| Compound | Symmetry | Theory | Result | observed |
|---|---|---|---|---|
| O3-LCO | - | rVV10 | cell volume per atom 8.3 Å³/atom | volume = 8.06 Å³/atom (diffraction) |
| BaKB$_{5}$O$_{9}$ | P2$_{1}$/c | revTPSS | heat of formation -2.55 eV/atom | - |